DFT results

PBE+D3 predicts that a sheet of Bi2Te3 (R-3m) (3 layers) has a valence band maximum below the vacuum level of 5.09 eV. When Bi2Te3 (R-3m) is measured, the ionisation energy is 5.3 eV (photoemission threshold).
DFT-HSE06 predicts that an ordered Ge0.5Si0.5O2(010) slab (P2_12_12) (9.4 Å film) has a valence band maximum below the vacuum level of 8.73 eV.
vdW-DF predicts that a K4PtPd(11-20) slab (R-3m) (8.0 Å film) has a valence band maximum below the vacuum level of 2.52 eV.
DFT-r2SCAN predicts that a 2D sheet of AlGa2N3 (Fmm2) (3 layers) has a valence band maximum below the vacuum level of 5.73 eV.
DFT-r2SCAN predicts that a zincblende AlN(110) slab (12.4 Å film) has a valence band maximum below the vacuum level of 5.84 eV. In the lab, AlN (P63mc) shows an ionisation energy of 9.5 eV (air-exposed epitaxial film, unchanged after sputter and anneal, synchrotron ARUPS).
AM05 gives the (11-20) surface of GeSi3 (R3m) (5.8 Å film, hydrogen-capped) a valence band maximum below the vacuum level of 4.67 eV.
HSE06@PBE gives an ordered AlP0.8As0.2(100) slab (I-4) (13.1 Å film) a valence band maximum below the vacuum level of 5.50 eV.
DFT-PBEsol gives a HfSnO4(010) slab (Cmmm) (10.3 Å film) a valence band maximum below the vacuum level of 7.01 eV.
r2SCAN+D3(BJ) predicts that a 2D sheet of alpha-TiCl3 (R-3) (1 layer) has a valence band maximum below the vacuum level of 5.67 eV.
PBE+rVV10L predicts that a (001)-cut slab of Mg2ZnO3 (about 9 Å thick ({110} on the underlying cubic axes), with Cd for the outermost Mg) has a valence band maximum below the vacuum level of 4.52 eV.
PBE+D3(BJ) gives a RbKBrI(110) slab (P4/mmm) (7.1 Å film) a valence band maximum below the vacuum level of 5.80 eV.
DFT-PBE predicts that a BaNCSCl(010) slab (P2_1/m) (6.9 Å film) has a valence band maximum below the vacuum level of 5.39 eV.
HSE06@PBE gives an orthorhombic ZnGeN2(100) slab (5.5 Å film) a valence band maximum below the vacuum level of 6.64 eV.
DFT-PBEsol gives the (11-20) surface of InGa3As2Sb2 (P3m1) (6.4 Å film) a valence band maximum below the vacuum level of 4.91 eV.
DFT-r2SCAN gives a CdBe4S3Se2(11-20) slab (R3m) (7.2 Å film) a valence band maximum below the vacuum level of 6.29 eV.
DFT-PBEsol predicts that the (11-20) surface of ilmenite-type ZnGeO3 (R-3) (10.0 Å film) (remark: doubtful: the cells may differ in a second way, such as a distortion that only some of them made, so their differences needn't come from the stated change) has a valence band maximum below the vacuum level of 7.33 eV.
DFT-HSE06 predicts that a 2D sheet of 3R-MoS2 (1 layer) (remark: doubtful: the step to a band edge, which was taken from another method's bands, may not hold here) has a valence band maximum below the vacuum level of 6.36 eV. Experiment gives MoS2 (2H monolayer, P63/mmc) an ionisation energy of 6.02 eV (monolayer, UPS).
DFT-PBEsol gives an ordered Ba0.5Sr0.5O(110) slab (P4/mmm) (5.4 Å film) a valence band maximum below the vacuum level of 2.86 eV.
revPBE predicts that an AlSc2N3(001) slab (Immm) (18.5 Å film) has a valence band maximum below the vacuum level of 2.80 eV.
DFT (LDA) predicts that a 2D sheet of Sn3SeS5 (R3) (1 layer) (remark: doubtful) has a valence band maximum below the vacuum level of 6.73 eV.
DFT (LDA) predicts that a SnSi2Ge3(11-20) slab (P3m1) (6.2 Å film, hydrogen-capped) has a valence band maximum below the vacuum level of 4.79 eV.
DFT-r2SCAN predicts that the (110) surface of Sr2HfSiO6 (Fm-3m) (8.2 Å film) has a valence band maximum below the vacuum level of 5.33 eV.
DFT (LDA) predicts that a TiSiO4(010) slab (Cmmm) (6.4 Å film) has a valence band maximum below the vacuum level of 8.22 eV.
DFT-PBEsol gives a Cd2ZnS3(11-20) slab (P3m1) (6.1 Å film) a valence band maximum below the vacuum level of 5.97 eV.
DFT-HSE06 gives a ZnCd2Hg3S3Te3(010) slab (Cm) (13.0 Å film) a valence band maximum below the vacuum level of 5.79 eV.
HSE06+D3(BJ) gives an YSc3InN5(110) slab (I4mm) (4.6 Å film) a valence band maximum below the vacuum level of 3.78 eV.
DFT-PBEsol predicts that an In5P2AsSb2(11-20) slab (R3m) (4.4 Å film) has a valence band maximum below the vacuum level of 5.09 eV.
DFT (LDA) gives the (0001) surface of hexagonal Na3Bi (P63/mmc) (19.3 Å film) a valence band maximum below the vacuum level of 2.59 eV.
DFT-PBEsol predicts that a SiS2(001) slab (Pa-3) (5.7 Å film) (remark: doubtful: the cells may differ in a second way, such as a distortion that only some of them made, so their differences needn't come from the stated change) has a valence band maximum below the vacuum level of 6.21 eV.
RPBE predicts that the (11-20) surface of ZrNbBSi (R3m) (3.4 Å film) has a valence band maximum below the vacuum level of 4.00 eV.
HSEsol gives the (11-20) surface of PbSnSeTe (R3m) (6.6 Å film) a valence band maximum below the vacuum level of 4.67 eV.
rev-vdW-DF2 gives a 2D sheet of ordered Sn0.5Ge0.5Se (Pmc2_1) (3 layers) (remark: doubtful) a valence band maximum below the vacuum level of 4.93 eV.